Computed values

UGe3 (Pm-3m); rVV10; density of states N(E) averaged over approximately E_F ± 0.2 eV: 1.067 states/eV per atom; mean magnitude of the group velocity on the Fermi surface: 3.071 10⁵ m/s; polycrystalline shear modulus in the Voigt-Reuss-Hill approximation: 54.86 GPa; E_VRH: 138.8 GPa; C11: 151.1 GPa; C12: 72.34 GPa
MgRh4Ga3 (Cmmm); DFT-PBEsol; density of states N(E) averaged over approximately E_F ± 0.2 eV: 0.183 states/eV per atom
Cr2RuPt (Pmmm); DFT-PBEsol; enthalpy of formation: -0.06 eV atom⁻¹
BaSrIrZn6 (P3m1); PET-OMat-S (machine-learned potential) (remark: doubtful: it relaxed to a cell whose proportions differ from the given one's by over 8%; without LO-TO splitting); highest phonon wavenumber at q = 0 (without LO–TO splitting): 175 1/cm
Ag3P11 (Cm), -3% biaxial strain in the (001) plane; DFT-r2SCAN; longest Ag–neighbour distance in the first coordination sphere: 2.563 angstrom; strain perpendicular to the (001) plane: 2.668 %
CuZnTe2 (P3m1); SOGGA; atomic volume: 25.6 Å^3/atom
Lu2ZnNi2 (Immm), -3% uniaxial strain along [100]; HISS; atomic volume: 17.4 Å^3/atom
NbW2S3Te3 (Cm), -1.2% biaxial strain in the (100) plane; DFT-r2SCAN; density of states N(E) averaged over approximately E_F ± 0.2 eV: 0.396 states/eV per atom
Ba2TiNbO6 (P4/mmm); SevenNet-l3i5 (machine-learned potential); lowest zone-center optical phonon frequency (negative if imaginary): -146.7 1/cm
CHF3 (P6_3), at 8 GPa; r2SCAN+D3(BJ) (remark: doubtful); hole effective mass m_h* harmonically averaged over directions: 8.602 m_e
KRb3Li4Te4 (I4mm), -0.5% biaxial strain in the (001) plane; WC (remark: doubtful); hole effective mass m_h* harmonically averaged over directions: 0.759 m_e
B-Ta2O5, -1% biaxial strain in the (100) plane; GW (G0W0 from HSE06); calculated energy band gap: 5.00 eV [measured: unstrained Ta2O5 (phase not stated): band gap = 4.2 eV (300 K)]
La4AgZn2Al (C2); HSE12s; calculated energy band gap: 0.00 eV
BaSrScBiO6 (R3); AK13 (remark: doubtful); hole effective mass m_h* harmonically averaged over directions: 3.200 m_e
NiCu2Mn2O6 (R3); DFT-PBEsol; total magnetic moment per atom: 0.18 μB per atom
CsTlIn2ICl3 (P1), P1 order with 45% unlike pairs; HISS; hole effective mass m_h* harmonically averaged over directions: 1.395 m_e
BaSr2AlO4F (I4/mcm), -1.6% biaxial strain in the (110) plane; DFT-r2SCAN; hole effective mass m_h* harmonically averaged over directions: 1.833 m_e; strain energy: 5.105 meV atom⁻¹; average in-plane normal stress (+ tensile, − compressive): -3.536 GPa
AgSnGe2Te4 (P2/m), +1.5% uniaxial strain along [010]; DFT-PBEsol; calculated energy band gap: 0.00 eV
PbZn4S3Se2 (I4mm); WC (remark: doubtful: it includes the strain energy of another functional's geometry); enthalpy of formation: -0.49 eV atom⁻¹
Pd3Co2In2 (C2/m), -3% biaxial strain in the (100) plane; MVS; total magnetic moment per atom: 0.53 μB per atom
Sc5Ge3 (P6_3/mcm), +2.4% uniaxial strain along [1-100], other dimensions held; DFT-HSE06; density of states N(E) averaged over approximately E_F ± 0.4 eV: 0.432 states/eV per atom; strain energy: 7.458 meV atom⁻¹; uniaxial stress (tension positive): 4.804 GPa
ZnSb2O6 (C2/m); DFT-r2SCAN; atomic volume: 12.2 Å^3/atom [measured: ZnSb2O6 (P42/mnm): volume = 11.19 Å³/atom (diffraction)]
BaAgIn6 (P4/mmm); DFT-PBEsol; C33: 80.57 GPa; C44: 23.86 GPa; Voigt-Reuss-Hill Poisson ratio ν_VRH: 0.306; longitudinal wave velocity of the polycrystalline aggregate: 3.208 km s⁻¹; S-wave velocity of the polycrystalline material: 1.696 km s⁻¹; Θ_D (elastic): 188.3 K
KFeSe2 (C2/c), -1.5% biaxial strain in the (001) plane; DFT-PBEsol (remark: doubtful: the gap is so narrow that the bands may be inverted); m_e*: 1.99 m_e
HfCrIr2 (P2/m); LDA (VWN); density of states N(E) averaged over approximately E_F ± 0.2 eV: 0.800 states/eV per atom
Cs2FeBrF6 (I4/mmm); PBEsol+DMFT; largest persistent d-electron local moment in the paramagnet: 4.792 μB; instantaneous d-shell moment (maximum over sites): 4.812 μB
Sr2MoO5 (I4mm); DFT-HSE06; enthalpy of formation: -2.52 eV atom⁻¹
InN (P4_2/mnm), -1.5% biaxial strain in the (001) plane; GFN1-xTB (tight binding); strain energy: 2.504 meV atom⁻¹; average in-plane normal stress (+ tensile, − compressive): -1.496 GPa
In3BP4 (R3m); rSCAN (remark: doubtful: it includes the strain energy of another functional's geometry); enthalpy of formation: -0.06 eV atom⁻¹
BaSbO3 (C2/m); PBEsol+D3; calculated minimum direct energy gap: 1.784 eV [measured: BaSbO3 (breathing-distorted cubic perovskite, Fm-3m): smallest direct gap = 2.54 eV (powder, 300 K, diffuse reflectance spectroscopy)]
Ba4PBiS (I4mm); MACE-MPA-0 (machine-learned potential) (remark: without LO-TO splitting); highest phonon wavenumber at q = 0 (without LO–TO splitting): 259 1/cm
Sc4TiSe3 (Cmmm); PET-OMat-S (machine-learned potential) (remark: not the ground state; without LO-TO splitting); highest phonon wavenumber at q = 0 (without LO–TO splitting): 266 1/cm